Task: estimate the r2SCAN result for PbGeTeO₆ (space group P312).
Answer: unit-cell edge length a 5.103 angstrom, unit cell dimension c 5.475 angstrom, theoretical density 6.769 g/cm³ and mean nearest-neighbour distance 1.984 angstrom
In the lab, it shows a = 5.089, c = 5.449 Å (powder, X-ray diffraction).

Q: What does rMS-RPBEl give for Al₂AgS₄ (space group P4̄2m)?
A: The formation energy per atom is -0.66 eV atom⁻¹.

Q: What does PBEsol give for AgBa₂SbO₆ (space group I4/m) (uniaxial strain ε = -1.2% along [001])?
A: The electron band mass is 1.99 m0.

Q: What does r2SCAN give for V11Fe (space group Immm)?
A: The cell volume per atom is 12.9 Å³/atom.

Task: estimate the r2SCAN result for Hf₂AgCuK₂Te₆ (space group Amm2).
Answer: cell volume per atom 30.1 Å³/atom

Task: estimate the HSE06 result for GaCoRuNb (space group F4̄3m).
Answer: net spin moment 0.25 μB/atom

Q: What does DSH give for GeBi2Te4 (space group R-3m) (-1% biaxial strain in the (10-10) plane)?
A: The theoretical energy band gap is 0.77 eV.
Measurements on unstrained GeBi2Te4 (R-3m) find a band gap of 0.18 eV.

Task: estimate the PBEsol result for TaPb₂ScO₆ (space group P4/mbm) (uniaxial strain ε = -1% along [100]).
Answer: energy relative to the unstrained structure 0.965 meV per atom and applied uniaxial stress (σ > 0 for tension) -2.167 GPa

Task: estimate the SCAN+rVV10 result for Fe₂NpSi₂ (space group I4/mmm).
Answer: net spin moment 0.45 μB/atom

Task: estimate the MACE-MPA-0 (machine-learned potential) result for Sn₄Se₅Te₃ (space group P3m1) (remark: doubtful: it includes the strain energy of another functional's geometry).
Answer: formation energy per atom -0.10 eV atom⁻¹

Task: estimate the HSE06 result for Ti₂Hf₃Pb₅O₁₅ (space group R3m) (15 GPa).
Answer: unit-cell edge length a 5.580 angstrom, unit cell dimension c 34.41 angstrom, theoretical density 10.24 g/cm³, mean nearest-neighbour distance 2.045 angstrom, shortest Pb–neighbor distance in the first coordination shell 2.465 angstrom and longest Pb bond length in the first coordination shell 2.540 angstrom

Q: What does HSE06 give for YbCsS₂ (space group P6₃/mmc)?
A: The unit-cell edge length a is 4.009 angstrom, the unit cell dimension c is 15.99 angstrom, the theoretical density is 5.524 g/cm³ and the mean nearest-neighbour distance is 2.905 angstrom.
Experiment gives it a = 4.022 Å.

Task: estimate the N12 result for Bi₂MnSr (space group I4̄m2) (6 GPa).
Answer: cell volume per atom 24.7 Å³/atom
As measured, Bi2MnSr (I4/mmm) at ambient pressure has a volume of 30.32 Å³/atom (diffraction).

Q: What does N12 give for ZrTiCo2 (space group Fm-3m)?
A: The formation energy per atom is -0.32 eV atom⁻¹.

Q: What does LDA give for C₈H₄N₂Se₂ (space group P2₁/c) (remark: doubtful: it includes the strain energy of another functional's geometry)?
A: The formation energy per atom is 0.13 eV atom⁻¹.

Q: What does PET-OMat-S (machine-learned potential) give for Ag₁₄RhCo (space group Cmmm)?
A: The wavenumber of the lowest-lying optical phonon at the Brillouin zone centre (negative if imaginary) is 62.19 cm-1.

Q: What does r2SCAN give for Al₆NiTi (space group C2)?
A: The shortest Al–neighbor distance in the first coordination shell is 2.627 angstrom and the longest Al bond length in the first coordination shell is 2.864 angstrom.

Task: estimate the rVV10 result for C₁₆F₈I₂ (space group P2₁/c) (4 GPa).
Answer: cell volume per atom 12.7 Å³/atom
In experiments on C16F8I2 (P21/c) at ambient pressure, the volume is 15.33 Å³/atom (123 K, diffraction).

Task: estimate the r2SCAN result for HfScN (space group P6̄m2) (5 GPa).
Answer: theoretical energy band gap 0.00 eV

Q: What does MACE-MPA-0 (machine-learned potential) give for GaZn₂Ca₃ (space group P3̄m1)?
A: The elastic stiffness coefficient c44 is 21.47 GPa, the Poisson's ratio (Voigt–Reuss–Hill average) is 0.193, the aggregate compressional wave velocity V_P is 4.182 km/s, the polycrystalline shear wave velocity is 2.580 km/s and the Debye temperature from elastic constants is 290.1 K.

Task: estimate the TPSS result for Al₅Ir₂Ta (space group I4/mmm) (at the lattice parameters of TaCo₂Al₅).
Answer: average DOS within approximately ±0.2 eV of the Fermi level 0.140 states/eV per atom

Task: estimate the MACE-MPA-0 (machine-learned potential) result for FeBiNa₂O₄ (space group P2/m).
Answer: G_H 48.59 GPa, Hill Young's modulus E_H 123.3 GPa, maximum zone-centre vibrational frequency of the computational cell 501.8 cm-1, Poisson's ratio (Voigt–Reuss–Hill average) 0.269, aggregate compressional wave velocity V_P 5.130 km/s and polycrystalline shear wave velocity 2.885 km/s

Task: estimate the rev-vdW-DF2 result for NbSe₂ (space group C2/m).
Answer: formation energy per atom -0.85 eV atom⁻¹

Q: What does BEEF-vdW give for CuAg₂SiO₄ (space group I4̄) (remark: doubtful: it includes the strain energy of another functional's geometry)?
A: The formation energy per atom is -1.17 eV atom⁻¹.